Crystal  Symmetry  System  Method  Remark  Result  lab value
WRu$_2$Ga  P4/mmm  -  r²SCAN  -  a-axis lattice constant 2.988 Å; lattice parameter c 6.322 Å; ρ 13.41 g/cc; mean nearest-neighbour (NN) spacing 2.618 Å  -
MnPdNiGa  I-4m2  +2% biaxial strain in the (001) plane  PBEsol  -  a-axis lattice constant 3.891 Å; lattice parameter c 6.893 Å; ρ 9.220 g/cc; mean nearest-neighbour (NN) spacing 2.599 Å; minimum first-shell distance around Ga 2.599 Å; first-shell Ga bond distance (max.) 2.752 Å  -
Co2C  Pnnm  -0.8% uniaxial strain along [001]  r²SCAN  -  a-axis lattice constant 4.335 Å; b-axis lattice constant 4.336 Å; lattice parameter c 2.837 Å; ρ 8.087 g/cc; mean nearest-neighbour (NN) spacing 1.882 Å; minimum first-shell distance around C 1.882 Å  Co2C (Pnnm): a = 4.371, b = 4.447, c = 2.897 Å (diffraction, on the paper's own axes); unstrained Co2C (Pnnm): density = 7.76 g/cm³
K2NaYb3S6  C2/m  -  r²SCAN  doubtful  a-axis lattice constant 6.908 Å; b-axis lattice constant 11.96 Å; mean nearest-neighbour (NN) spacing 2.810 Å  -
C14H10N2  P21/c  at 2 GPa  r²SCAN+D3(BJ)  -  a-axis lattice constant 10.33 Å; b-axis lattice constant 5.387 Å; lattice parameter c 7.640 Å; ρ 1.628 g/cc; mean nearest-neighbour (NN) spacing 1.139 Å; minimum first-shell distance around C 1.077 Å  C14H10N2 (P21/c): a = 10.756, b = 5.601, c = 8.329 Å (single crystal, 296 K, single-crystal X-ray diffraction, on the paper's own axes)
MgFe2O4  Imma  -  HSE06  -  a-axis lattice constant 5.912 Å; b-axis lattice constant 5.916 Å; lattice parameter c 8.350 Å; ρ 4.548 g/cc; mean nearest-neighbour (NN) spacing 1.929 Å  MgFe2O4 (spinel, Fd-3m): density = 4.52 g/cm³ (given as specific gravity)
BaAg$_2$SiO$_3$Se  Cmm2  -1% biaxial strain in the (100) plane  HSE06  -  a-axis lattice constant 8.024 Å; b-axis lattice constant 9.268 Å; lattice parameter c 7.785 Å; ρ 5.830 g/cc; mean nearest-neighbour (NN) spacing 2.036 Å; minimum first-shell distance around Ba 2.685 Å  -
Ti$_4$AlN$_3$ MAX phase  -  -2.4% biaxial strain in the (0001) plane  PBEsol  -  a-axis lattice constant 2.894 Å; lattice parameter c 23.57 Å; ρ 5.058 g/cc; mean nearest-neighbour (NN) spacing 2.145 Å; minimum first-shell distance around N 2.029 Å; first-shell N bond distance (max.) 2.098 Å  unstrained Ti4AlN3 (P63/mmc): a = 2.988, c = 23.372 Å (Rietveld refinement of neutron and X-ray powder diffraction), density = 4.6 g/cm³ (polycrystal, under 1 vol% TiN)
Co$_2$Ag$_3$Al$_2$  C2/m  -  r²SCAN  -  a-axis lattice constant 8.969 Å; b-axis lattice constant 2.848 Å; lattice parameter c 7.815 Å; ρ 8.245 g/cc; mean nearest-neighbour (NN) spacing 2.515 Å; cell angle beta (conventional cell) 91.60 deg  -
ordered Cd$_{0.6}$Zn$_{0.4}$Se$_{0.8}$Te$_{0.2}$  R3m  -  r²SCAN  -  a-axis lattice constant 4.250 Å; lattice parameter c 52.79 Å; ρ 5.499 g/cc; mean nearest-neighbour (NN) spacing 2.581 Å  -
LaFeO$_3$  R$\bar{3}$c  spins parallel  PBEsol  -  a-axis lattice constant 5.442 Å; lattice parameter c 13.09 Å; ρ 7.204 g/cc; mean nearest-neighbour (NN) spacing 2.035 Å  LaFeO3 (orthorhombic, Pnma): density = 6.63 g/cm³
Sr2SnI6  R-3m  at 1 GPa  HSE06+D3  -  a-axis lattice constant 4.625 Å; lattice parameter c 61.42 Å; ρ 4.621 g/cc; mean nearest-neighbour (NN) spacing 3.224 Å; minimum first-shell distance around I 3.188 Å; first-shell I bond distance (max.) 3.243 Å  -
Y$_4$Al$_5$Zn  Amm2  +1% uniaxial strain along [100]  r²SCAN  -  a-axis lattice constant 4.518 Å; b-axis lattice constant 3.651 Å; lattice parameter c 27.15 Å; ρ 4.122 g/cc; mean nearest-neighbour (NN) spacing 2.807 Å; minimum first-shell distance around Al 2.538 Å  -
InS  I4/mmm  at 1 GPa  HSE06  -  a-axis lattice constant 3.961 Å; lattice parameter c 11.17 Å; ρ 5.568 g/cc; mean nearest-neighbour (NN) spacing 2.503 Å; minimum first-shell distance around S 2.503 Å; first-shell S bond distance (max.) 2.818 Å  InS (orthorhombic, Pnnm) at ambient pressure: density = 5.2 g/cm³ (298 K)
VNiSi  Pnma  +2.4% uniaxial strain along [001]  r²SCAN  -  a-axis lattice constant 5.985 Å; b-axis lattice constant 3.430 Å; lattice parameter c 7.053 Å; ρ 6.318 g/cc; mean nearest-neighbour (NN) spacing 2.337 Å; minimum first-shell distance around Si 2.256 Å  VNiSi (Pnma): a = 5.956 Å (powder, Guinier X-ray diffraction, on the paper's own axes)
Pt$_2$CoNiAl$_6$  Pm  -  r²SCAN  -  a-axis lattice constant 5.055 Å; b-axis lattice constant 4.096 Å; lattice parameter c 7.102 Å; ρ 7.563 g/cc; mean nearest-neighbour (NN) spacing 2.438 Å; cell angle beta (conventional cell) 90.11 deg  -
C$_{29}$H$_{23}$OP  Cc  at 1 GPa  rVV10  -  a-axis lattice constant 15.40 Å; b-axis lattice constant 9.354 Å; lattice parameter c 14.81 Å; ρ 1.368 g/cc; mean nearest-neighbour (NN) spacing 1.149 Å; minimum first-shell distance around O 1.512 Å  C29H23OP (Cc): a = 15.88, b = 9.954, c = 15.133 Å (single crystal, 273 K, single-crystal X-ray diffraction, on the paper's own axes)
ordered In$_{0.8}$Al$_{0.2}$As$_{0.8}$Sb$_{0.2}$  Imm2  -  PBEsol  -  a-axis lattice constant 4.313 Å; b-axis lattice constant 4.315 Å; lattice parameter c 30.35 Å; ρ 5.337 g/cc; mean nearest-neighbour (NN) spacing 2.613 Å  -
C$_{24}$H$_{15}$F$_6$O$_8$PS$_8$  P$\bar{1}$  -  HSE06+D3  -  a-axis lattice constant 7.207 Å; b-axis lattice constant 10.20 Å; lattice parameter c 10.88 Å; ρ 1.926 g/cc; mean nearest-neighbour (NN) spacing 1.312 Å  a = 7.248, b = 10.268, c = 10.859 Å (270 K, synchrotron X-ray diffraction, on the paper's own axes)
WZ GaAs  -  +1.5% biaxial strain in the (11-20) plane  HSE06  -  a-axis lattice constant 4.040 Å; lattice parameter c 6.692 Å; ρ 5.135 g/cc; mean nearest-neighbour (NN) spacing 2.466 Å; minimum first-shell distance around Ga 2.466 Å; first-shell Ga bond distance (max.) 2.496 Å  unstrained GaAs (F-43m): density = 5.32 g/cm³ (semi-insulating); unstrained GaAs (P63mc): a = 3.989, c = 6.564 Å (powder)
Cu$_5$Ni$_3$  Cmmm  -  r²SCAN  -  a-axis lattice constant 7.069 Å; b-axis lattice constant 7.082 Å; lattice parameter c 3.524 Å; ρ 9.295 g/cc; mean nearest-neighbour (NN) spacing 2.487 Å  -
TiNb$_3$S$_4$Se$_4$  P3m1  at 1.5 GPa  r²SCAN+D3(BJ)  -  a-axis lattice constant 3.385 Å; lattice parameter c 24.51 Å; ρ 5.261 g/cc; mean nearest-neighbour (NN) spacing 2.499 Å; minimum first-shell distance around Ti 2.411 Å; first-shell Ti bond distance (max.) 2.568 Å  -
ordered MgS$_{0.25}$Se$_{0.75}$  Amm2  +3.6% biaxial strain in the (001) plane  HSE06  -  a-axis lattice constant 4.301 Å; b-axis lattice constant 8.606 Å; lattice parameter c 11.11 Å; ρ 2.957 g/cc; mean nearest-neighbour (NN) spacing 2.531 Å; minimum first-shell distance around Se 2.566 Å  -
AgScTe2  I-42d  -  HSE06  -  a-axis lattice constant 6.491 Å; lattice parameter c 13.02 Å; ρ 4.939 g/cc; mean nearest-neighbour (NN) spacing 2.805 Å  -
Mn$_6$BSi$_2$  P$\bar{6}$2m  spins ferromagnetic  r²SCAN  -  a-axis lattice constant 6.378 Å; lattice parameter c 3.063 Å; ρ 6.105 g/cc; mean nearest-neighbour (NN) spacing 2.342 Å  -
ordered W$_{0.5}$Mo$_{2.5}$Al  P$\bar{4}$m2  -  r²SCAN  -  a-axis lattice constant 4.940 Å; lattice parameter c 4.972 Å; ρ 9.820 g/cc; mean nearest-neighbour (NN) spacing 2.546 Å  -
ScHfNO$_2$  I2$_1$2$_1$2$_1$  -  HSE06  -  a-axis lattice constant 5.359 Å; b-axis lattice constant 5.670 Å; lattice parameter c 7.989 Å; ρ 7.372 g/cc; mean nearest-neighbour (NN) spacing 2.064 Å; minimum first-shell distance around Hf 2.034 Å  -
Ti$_6$In$_2$N  P$\bar{3}$m1  at 1.5 GPa  r²SCAN  -  a-axis lattice constant 5.907 Å; lattice parameter c 4.779 Å; ρ 6.105 g/cc; mean nearest-neighbour (NN) spacing 2.268 Å; minimum first-shell distance around Ti 2.076 Å; first-shell Ti bond distance (max.) 2.076 Å  -
Nb$_5$CuAl$_4$  P4/mmm  +1.6% biaxial strain in the (110) plane  r²SCAN  -  a-axis lattice constant 2.796 Å; lattice parameter c 20.95 Å; ρ 6.456 g/cc; mean nearest-neighbour (NN) spacing 2.781 Å; minimum first-shell distance around Cu 2.745 Å; first-shell Cu bond distance (max.) 2.805 Å  -
Pd$_6$Te  R$\bar{3}$m  -  r²SCAN  -  a-axis lattice constant 4.492 Å; lattice parameter c 19.17 Å; ρ 11.39 g/cc; mean nearest-neighbour (NN) spacing 2.671 Å  -
Cu6Sn  R-3m  -  r²SCAN  -  a-axis lattice constant 4.159 Å; lattice parameter c 18.18 Å; ρ 9.144 g/cc; mean nearest-neighbour (NN) spacing 2.458 Å; minimum first-shell distance around Sn 2.607 Å; first-shell Sn bond distance (max.) 2.627 Å  -
Ge3SSeTe  Cm  -  PBEsol  -  a-axis lattice constant 7.084 Å; b-axis lattice constant 3.962 Å; lattice parameter c 9.625 Å; ρ 5.614 g/cc; mean nearest-neighbour (NN) spacing 2.612 Å; cell angle beta (conventional cell) 91.12 deg  -